DFT results

Within DFT-PBE, SnPb2CGe2 [No. 156] is found to have a cell volume per atom of 26 Å³ per atom.
Within SevenNet-l3i5 (machine-learned potential), Ba2ZrNbO6 [No. 225] is found to have a cell volume per atom of 15 Å³ per atom.
Ru3Co3Ni [No. 160] (uniaxially strained by +1.5% along [0001]) was studied in DFT-PBEsol, where its cell volume per atom equals 12 Å³ per atom.
Within DFT-PBE, Ti3Sb [No. 223] is found to have a cell volume per atom of 18 Å³ per atom. In the lab, Ti3Sb (Pm-3n) shows a volume of 17.76 Å³/atom (diffraction).